DFT results

When AgSCO3F3 (R-3, rhombohedral) is calculated with rVV10, the volume is 14 Å³ per atom. In experiments on AgSCO3F3 (R-3), the volume is 14.78 Å³/atom (100 K, diffraction).
When La3AsPSe (C2/c) is calculated with SevenNet-0 (machine-learned potential), the volume is 29 Å³ per atom.
When Al5N2P3 (R3m, rhombohedral) (under uniaxial strain of -2.4% in the [11-20] direction) is calculated with PBEsol, the volume is 16 Å³ per atom.
We ran LDA on BaAlSb2O8 (P-3m1, trigonal) and found that its volume is 16 Å³ per atom.
When CaLaNb2O6 (R32, rhombohedral) is calculated with PBEsol, the volume is 13 Å³ per atom.
When Ga4Te3Se (P3m1, trigonal) is calculated with HSE06+D3(BJ), the volume is 28 Å³ per atom.
We ran SevenNet-0 (machine-learned potential) on GeSi3C3Sn (Cm, monoclinic) and found that its volume is 14 Å³ per atom.
We ran rVV10 on Ga2GeSb2Te7 (P-3m1) and found that its volume is 31 Å³ per atom.
We ran r2SCAN on Al4PNSb2 (P-4m2, tetragonal) and found that its volume is 21 Å³ per atom.
When TiNb5Fe4Pd2 (I4/mmm, tetragonal) is calculated with GAM, the volume is 15 Å³ per atom.
We ran HSE06 on CrCu8 (I4/mmm) and found that its volume is 13 Å³ per atom.
When Sc2PBi (P63/mmc) (at 0.5 GPa) is calculated with vdW-DF3-opt1, the volume is 22 Å³ per atom.
When PbHfO3 (R3m, rhombohedral) (-1.5% isotropic strain within the (0001) plane) is calculated with PET-OMat-S+D3(BJ) (machine-learned potential), the volume is 14 Å³ per atom. As measured, unstrained PbHfO3 (Pbam) has a volume of 13.97 Å³/atom (diffraction).
We ran r2SCAN on CsOsF6 (R-3m, rhombohedral) and found that its volume is 19 Å³ per atom.
When Co4PtNi (P6/mmm, hexagonal) (external pressure of 9 GPa) is calculated with EAM (force field), the volume is 11 Å³ per atom.
When ZrTiAu (I4mm) is calculated with PET-OMat-S (machine-learned potential), the volume is 19 Å³ per atom.
We ran r2SCAN on Hg8SeTe7 (P-4m2, tetragonal) and found that its volume is 35 Å³ per atom.
When NaAlPH (P6_3mc, hexagonal) (external pressure of 5 GPa) is calculated with LDA, the volume is 15 Å³ per atom.
We ran PBEsol on BaAuIn3 (I4mm, tetragonal) (+1% isotropic strain within the (110) plane) and found that its volume is 27 Å³ per atom.
We ran HISS on Sc3CoIn2 (P4/mmm, tetragonal) and found that its volume is 20 Å³ per atom.
We ran HSE06 on Heusler MnCo2Si (+0.5% isotropic strain within the (001) plane) and found that its volume is 11 Å³ per atom. In experiments on unstrained MnCo2Si (Fm-3m), the volume is 11.09 Å³/atom (diffraction).
When Ca2HgO3 (R-3m, rhombohedral) is calculated with PBEsol, the volume is 16 Å³ per atom.
We ran r2SCAN+rVV10 on Pd2CuAl3 (P4/mmm, tetragonal) and found that its volume is 14 Å³ per atom.
When Hf4ZnGaN2 (P-6m2) is calculated with WC, the volume is 15 Å³ per atom.